Computed values

At the HSE06 level, Pb2ZrSnO6 (space group P4mm) shows a calculated energy gap of 3.40 eV.
At the SevenNet-l3i5 (machine-learned potential) level, Ta2TiC3 (space group P-3m1, No. 164) shows an average volume per atom of 10.9 Å³/atom.
At the optB88-vdW level, InC (space group Fm-3m, No. 225) shows a formation energy from the elements of 1.40 eV per atom.
According to vdW-DF2, HfZrWC (space group P-6m2) (on the lattice of HfTiWC) has a density of states within about 0.2 eV of the Fermi energy of 0.826 states/eV per atom.
According to PBEsol, ordered Ga0.5Al0.5P (space group P3m1, No. 156) has a lowest Γ-point phonon frequency excluding acoustic modes (imaginary reported as negative) of 86.72 cm-1.
According to optB88-vdW, zincblende cadmium telluride (space group F-43m, No. 216) has an average volume per atom of 36.1 Å³/atom. Experimentally, CdTe (F-43m) has a volume of 34.01 Å³/atom (diffraction).
According to GLLB-SC, α-aluminium phosphate (+3% uniaxial strain along [11-20]) has a conduction-band effective mass of 0.56 m0.
According to PBEsol, Hf3In2Ga3 (space group P-6m2) has a density of states within about 0.2 eV of the Fermi energy of 0.553 states/eV per atom.